Crystal	Space group	Case	experimental value	Theory	Remark	Result
Cd5STeSe3	Cm, No. 8	-	-	DFT-r2SCAN	-	calculated band gap 0.00 eV
CsCl-type PdAl	-	-	-	r2SCAN+D3(BJ)-ATM+SOC	-	near-Fermi-level density of states (DOS, window half-width ≈ 0.4 eV) 0.321 states/eV per atom
SmRhO3	Pnma	(100) surface, 5.7 Å film	-	DFT-HSE06	-	maximum spin magnetic moment on a single atom 4.906 μB
KIn2ClBr2	I4/mmm, No. 139	(110) slab, thickness t = 6.4 Å	-	DFT-HSE06	-	ionisation energy 5.14 eV
Ir3Pt	R-3m, No. 166	(11-20) slab, thickness t = 6.8 Å	-	DFT-PBEsol	-	calculated band gap 0.00 eV
ZnCdAs2O7	P1, No. 1	-	-	DFT-r2SCAN	-	Cd–neighbour distance averaged over the 5 closest atoms 2.295 Å
AuBi	Fm-3m	(110) surface, 18.6 Å film	-	DFT-PBEsol	-	near-Fermi-level density of states (DOS, window half-width ≈ 0.2 eV) 0.490 states/eV per atom
hexagonal Laves phase NbCr2	-	(10-10) slab, thickness t = 12.6 Å	-	DFT-r2SCAN	-	calculated band gap 0.00 eV
Co7Ga3	C2/m, No. 12	-	-	SevenNet-l3i5 (machine-learned potential)	-	softest optical mode frequency at q = 0 (negative if unstable) 90.18 cm-1
B5P2AsSb2	R3m, No. 160	tin on the antimony site (site 2 of 2), on 1 of 6 sublattice sites	-	B1WC	doubtful	calculated largest spacing between adjacent energy levels near the Fermi level 0.397 eV; M_tot per cell 0.000 μB; maximum spin magnetic moment on a single atom 0.000 μB
NbWMoSe6	Cm, No. 8	bismuth on the selenium site (site 3 of 6), on 1 of 18 sublattice sites	-	rev-vdW-DF2	-	near-Fermi-level density of states (DOS, window half-width ≈ 0.4 eV) 0.375 states/eV per atom
KHg2AlS4	I222, No. 23	neutral mercury antisite on the aluminum site, supercell size: 32 atoms	-	DFT-HSE06	-	calculated largest spacing between adjacent energy levels near the Fermi level 1.800 eV; calculated HOMO-LUMO gap 0.242 eV; M_tot per cell 1 μB; maximum spin magnetic moment on a single atom 0.134 μB
Cu2ZnSiS2Te2	C2	Sb substituting for Te, 1 in 8	-	BEEF-vdW	-	calculated largest spacing between adjacent energy levels near the Fermi level 0.604 eV; calculated HOMO-LUMO gap 0.000 eV
T′-lanthanum copper oxide	-	carbon on the oxygen site (6-fold site), on 1 of 20 sublattice sites	-	DFT-r2SCAN	-	lattice constant a 3.998 Å; length of lattice vector c 12.72 Å; average distance from the impurity site to the 2 nearest atoms 1.885 Å; volume change per atom 1.072 %
La2Ir	P-3m1, No. 164	(10-10) slab, thickness t = 7.3 Å	-	DFT-HSE06	-	calculated band gap 0.00 eV
PbS2	Pa-3	Al substituting for Pb, 1 in 16	-	DFT-r2SCAN	-	lattice constant a 6.844 Å; average distance from the impurity site to the 6 nearest atoms 2.457 Å; volume change per atom -3.593 %
mercury(II) telluride (HgTe)	P3221, No. 154	manganese on the mercury site, on 1 of 12 sublattice sites	-	LDA+U	-	M_tot per cell 5.001 μB; maximum spin magnetic moment on a single atom 4.510 μB
RhNi4Cu4	I4/mmm	-	-	DFT-PBEsol	without LO-TO splitting	highest phonon wavenumber at q = 0 (without LO–TO splitting) 262 cm-1
KPdH	Cmcm	(100) surface, 13.6 Å film	-	HISS+SOC	-	calculated lowest direct bandgap 1.741 eV
perovskite sodium uranate(V)	-	-	ordered moment 0.2 μB (for U, roughly, at a low temperature, by neutron diffraction, on a powder)	MS0	-	maximum spin magnetic moment on a single atom 1.055 μB
Ta2MoGa	P4/mmm, No. 123	-	-	DFT-PBEsol	-	cell volume per atom 16.2 Å3/atom
YGe2NbO8	I-4m2, No. 119	aluminum on the germanium site (site 1 of 2), on 1 of 8 sublattice sites	-	DFT-HSE06	doubtful: the run may have ended in a false, metastable or unconverged electronic or spin state	calculated largest spacing between adjacent energy levels near the Fermi level 4.515 eV; M_tot per cell 0.250 μB; maximum spin magnetic moment on a single atom 0.022 μB
RuNi2Cu2	R-3m	(10-11) surface, 8.8 Å film	-	WC	-	near-Fermi-level density of states (DOS, window half-width ≈ 0.2 eV) 1.204 states/eV per atom
Ga3AlP4	C2221	In substituting for Al, 1 in 8	-	vdW-DF-C09	-	calculated largest spacing between adjacent energy levels near the Fermi level 1.523 eV; calculated HOMO-LUMO gap 1.523 eV
Ti3W4	-	thin film exposing the (0001) face, ≈13-Å-thick layer, film plane {111} in the underlying cubic frame, outermost W exchanged for Re	-	DFT-PBEsol	-	work function Φ 4.82 eV
Sc3S2	R-3m	(11-20) surface, 5.3 Å film	-	DFT (LDA)	-	work function Φ 2.84 eV
BeSeO	P213, No. 198	-	-	DFT-r2SCAN	-	formation energy per atom -0.74 eV per atom
Y8As3Te4Se	R-3m, No. 166	neutral tellurium vacancy defect (site 2 of 2), relative to the pure elements, supercell of 32 atoms	-	DFT (LDA)	doubtful: it includes the strain energy of another functional's geometry	formation energy 4.13 eV
barium silicide (BaSi2)	P6/mmm, No. 191	tungsten on the silicon site, on 1 of 24 sublattice sites	-	rSCAN	-	near-Fermi-level density of states (DOS, window half-width ≈ 0.4 eV) 0.460 states/eV per atom
CaTiN2	Pmmn, No. 59	(100) slab, thickness t = 7.2 Å	-	DFT-PBEsol	-	ionisation energy 3.62 eV
Y3Al2	P4/mbm	-	-	DFT-HSE06	-	near-Fermi-level density of states (DOS, window half-width ≈ 0.4 eV) 0.798 states/eV per atom
Ba4Zn3Ge	Pmm2, No. 25	tin on the germanium site, on 1 of 4 sublattice sites	-	DFT (LDA)	doubtful: it includes the strain energy of another functional's geometry	substitution energy -0.03 eV